Simulation summary

Li2CuGaF6 (space group Pnnm, no. 58) by the Bethe-Salpeter equation (on r2SCAN's bands) => BSE binding energy of the lowest singlet exciton 1.804 eV, splitting between the lowest singlet and the lowest bright exciton 1314 meV, splitting between the lowest singlet and the first non-dark singlet 1293 meV, singlet–triplet energy gap ΔEST 834.8 meV
K3NaMg2Si2O8 (space group Pc) by r2SCAN+rVV10 => shear modulus 36 GPa, modulus of elasticity 92 GPa
Nb2MoB6 (space group R-3m, no. 166) by r2SCAN meta-GGA => incompressibility 298 GPa
clinopyroxene ZnSiO3 (space group C2/c) by r2SCAN meta-GGA => optical permittivity ε_opt 3.05, frequency of the lowest-lying optic mode at the zone centre 97 cm^-1, frequency of the highest optical mode at the Γ point (LO–TO splitting included) 1125 cm^-1, average frequency of the IR-active modes 204 cm^-1
3R-AgCoO2, temperature: 300 by Boltzmann equation in r2SCAN+U => average lattice thermal conductivity at room temperature from the Boltzmann transport equation with r2SCAN+U 79.27 W/(m K), r2SCAN+U phonon thermal conductivity at room temperature in the direction of poorest heat conduction 42.38 W/(m K), maximum-to-minimum directional phonon thermal conductivity ratio at room temperature from r²SCAN+U 2.3, average frequency-normalised phonon broadening at room temperature at the r2SCAN+U level 0.4 %, wave-like tunneling fraction of the lattice thermal conductivity at room temperature from the Boltzmann transport equation with r2SCAN+U 0.08 %
Zr2B2C (space group R-3m, no. 166) by DFT (PBEsol) => resistivity of a square wire of width 8 nm at room temperature 35.3 micro-ohm cm
YHf3C4 (space group Pm-3m, no. 221) by r2SCAN meta-GGA => theoretical density 10.54 g/cc, energy above the convex hull of competing phases 162 meV atom⁻¹, cohesion energy 7.51 eV atom⁻¹, N(EF) 0.28 per eV per atom
Cs3BaBi4O12 (space group Im-3m, no. 229) by r2SCAN+rVV10 => current spin polarization (I_maj − I_min)/(I_maj + I_min) 0.00 %, rms group velocity of electrons at the Fermi energy 8.82 10⁵ m/s, ωp,min over all directions 2.74 eV, resistivity–mean free path product 57.4 10⁻¹⁶ Ω m², ρλ figure of merit along the optimum axis 57.4 10⁻¹⁶ Ω m², product of bulk resistivity and mean free path along the least favourable axis 57.4 10⁻¹⁶ Ω m²
LiTa2B2N2 (space group R-3m, no. 166) by optB86b-vdW => magnetization M 0.00 μ_B/atom
ordered Mg0.5Zn0.5Sb2 (space group F222, no. 22) by r2SCAN+rVV10 => theoretical density 5.53 g/cc, energy above the convex hull of competing phases 51 meV atom⁻¹, cohesion energy 2.56 eV atom⁻¹
Pd2ZrS4 (space group I41/a, no. 88) by Meep, on r2SCAN with the gap of HSE06 => extinction ratio of the wire-grid polariser at a wavelength of 248 nm 41.3 dB, WGP transmission T (λ = 248 nm) 40 %
AcB4 (space group P4/mbm, no. 127) by r2SCAN meta-GGA => V/N 12.0 Å³/atom
Be2PH (space group P21/m, no. 11) by TASK => theoretical difference between the minimum direct gap and the fundamental gap with the TASK functional 0.00 eV
TaV3O6 (space group R3, no. 146), temperature: 300, grain: 50 by r2SCAN+U (remark: without scattering by spins) => phonon thermal conductivity κph in the direction where it is highest, from the Boltzmann equation with r2SCAN+U at room temperature 15.47 W/(m K), average κL at room temperature without isotope scattering (r2SCAN+U, phonon BTE) 14.41 W/(m K), κph,a (300 K, r2SCAN+U BTE) 13.88 W/(m K), κ_lat,b (300 K, BTE, r²SCAN+U) 13.88 W/(m K), phonon thermal conductivity in the c direction at room temperature from the BTE with r2SCAN+U force constants 15.47 W/(m K)
BaLa2O4 (space group Fd-3m, no. 227) by r2SCAN meta-GGA => shear modulus 28 GPa, modulus of elasticity 76 GPa
BaTe3 (space group P-421m, no. 113), temperature: 300 by r2SCAN+rVV10 => c-axis lattice thermal conductivity at room temperature from the Boltzmann transport equation with r2SCAN 0.96 W/(m K)
Al2SnTe4 (space group I4, no. 79) by HSE06 hybrid DFT => theoretical VBM–CBM gap 1.73 eV
B2 FeSi by r2SCAN meta-GGA => shear modulus 139 GPa, modulus of elasticity 355 GPa [observed: FeSi (P213): shear modulus = 116.5 GPa (ultrasonic interferometry with synchrotron X-rays), Young's modulus = 312 GPa (polycrystal, 273 K, flexural resonance)]
In3PS3 (space group C2221, no. 20) by HSE06 hybrid DFT => magnetization M 0.00 μ_B/atom
Sn19Ge4 (space group I-43m, no. 217), temperature: 300 by Boltzmann equation in PET-MAD, on a structure that the potential relaxed and DFT didn't => MLIP-BTE fraction of phonon thermal conductivity arising from intermode tunneling at room temperature 2.72 %, four-phonon scattering fraction for heat-carrying phonons at room temperature (BTE, MLIP) 17.1 %, phonon MFP at 50% of cumulative κL at room temperature from the Boltzmann transport equation with an MLIP 212.2 nm, lattice thermal conductivity κa at room temperature (Boltzmann transport, ML potential) 4.69 W/(m K), lattice thermal conductivity along the b axis at room temperature from the Boltzmann transport equation with a machine-learning potential 4.69 W/(m K), c-axis lattice thermal conductivity at room temperature from the Boltzmann transport equation with a machine-learned potential 4.69 W/(m K)
PtZrO4 (space group Cmmm) by DD-RSH-CAM with spin-orbit coupling => theoretical DD-RSH-CAM direct–fundamental gap difference Eg,dir − Eg 0.00 eV
BeGeN2 (space group I-42d, no. 122), (110) facet by r2SCAN+rVV10 => surface energy γ 2.56 J/m^2
YCu2Zn (space group P63/mmc, no. 194) by a learned potential, on a structure that the potential relaxed and DFT didn't => volume of the MLFF-optimized structure without DFT optimization 17.05 Å³/atom, MLFF formation energy E_form of the MLFF-optimised structure without DFT re-optimisation -0.272 eV atom⁻¹, ML-potential decomposition energy (negative if stable, structure relaxed by the potential and not by DFT) 15 meV atom⁻¹
RaIn4Se7 (space group P31, no. 144) by r2SCAN meta-GGA => theoretical density 5.35 g/cc, energy above the convex hull of competing phases 28 meV atom⁻¹, cohesion energy 3.38 eV atom⁻¹